crystal & space group & system & method & remark & result & expt. \\
\hline
Ni2PdSn4 & R-3m & P = 16 GPa & GGA-PBEsol & - & electronic density of states near the Fermi level (within about 0.2 eV) 0.297 states/eV per atom & - \\
CuHfInMg & Imm2 & - & BEEF-vdW & - & electronic density of states near the Fermi level (within about 0.4 eV) 0.420 states/eV per atom & - \\
Cu2HfS3 & C2/m & - & r²SCAN & - & lowest zone-centre optic mode frequency (negative when imaginary) -35.90 cm⁻¹ & - \\
AgAs2CdLa & P3m1 & - & r²SCAN & - & hole conductivity effective mass (directional harmonic mean) 0.200 m0 & - \\
Be3Cd2STe4 & Cm & - & r²SCAN & - & electron effective mass m* 0.28 m0 & - \\
barium stannate & Pnma & - & MACE-MPA-0 (machine-learned potential) & - & cell volume per atom 19.6 Å^3/atom & BaSnO3 (Pm-3m): volume = 13.87 Å³/atom (diffraction) \\
AlAs4Ga3 & R3m & - & r²SCAN & - & theoretical band gap 1.17 eV & Ga0.75Al0.25As (alloy, F-43m): band gap = 1.81 eV (film, 300 K, direct, reflectivity) \\
PdTe2 & P-3m1 & -1.5% uniaxial strain along [0001] & HSE & - & lowest zone-centre optic mode frequency (negative when imaginary) 57.30 cm⁻¹ & - \\
wurtzite-kesterite Ag2S4SiZn & - & -1.5% (010) biaxial strain & r²SCAN+D3(BJ)-ATM & - & cell volume per atom 20.3 Å^3/atom & - \\
Ag2Si & R-3m & - & r²SCAN+rVV10 & - & electronic density of states near the Fermi level (within about 0.2 eV) 0.225 states/eV per atom & - \\
LiTe2Y & P-3m1 & - & SCAN+rVV10 & - & cell volume per atom 28.3 Å^3/atom & - \\
GaSi2Y2 & C2/m & - & DFT-LDA & - & cell volume per atom 19.3 Å^3/atom & - \\
PbSnSSe & R-3m & -3% biaxial strain in the (0001) plane, other dimensions held & PET-MAD-S 1.6 (machine-learned potential) & - & lowest zone-centre optic mode frequency (negative when imaginary) 42.29 cm⁻¹ & - \\
AuCuHfTi & P4mm & - & r²SCAN & - & E_f -0.34 eV per atom & - \\
Ge2Se3Sn2Te & Pm & uniaxially strained by +3% along [010] & HSE & - & theoretical E_g^dir 0.984 eV & - \\
CoCuTiW & Pmmm & uniaxially strained by +2% along [001] & MACE-MPA-0 (machine-learned potential) & without LO-TO splitting & highest Γ-point phonon frequency 264 cm⁻¹ & - \\
ZrGeO4 & Cmmm & +3% biaxial strain in the (001) plane & GGA-PBEsol & - & cell volume per atom 11.6 Å^3/atom & unstrained ZrGeO4 (I41/a): volume = 10.41 Å³/atom (diffraction) \\
Cs3Au2I & P4/mmm & - & GGA-PBEsol & - & elastic stiffness constant C13 9.14 GPa; elastic stiffness constant C33 21.59 GPa; elastic stiffness constant C44 8.84 GPa; Poisson's ratio (Voigt–Reuss–Hill average) 0.252; longitudinal acoustic velocity (polycrystalline average) 1.965 km/s; aggregate shear-wave velocity V_S 1.131 km/s & - \\
Bi4Cl4OSSe2 & Cm & - & rVV10 & doubtful: the cell and its end members may not have kept one structure & enthalpy of mixing ΔH_mix from the P3m1 end members Bi2SSeCl2 and Bi2OSeCl2 9.079 meV/atom & - \\
Heusler Fe2GaV & - & - & HSE & - & lowest zone-centre optic mode frequency (negative when imaginary) 230.1 cm⁻¹ & - \\
Y3N2 & P-3m1 & - & mBEEF & - & E_f -1.53 eV per atom & - \\
Ba3Bi2FeO9 & P-3m1 & P = 1.5 GPa & HSE & - & theoretical band gap 0.00 eV & - \\
As2GeHg2P2Sn & C2 & - & r²SCAN+rVV10 & - & E_f 0.00 eV per atom & - \\
MgPd2Zr & P4/mmm & - & SevenNet-l3i5 (machine-learned potential) & without LO-TO splitting & highest Γ-point phonon frequency 241 cm⁻¹ & - \\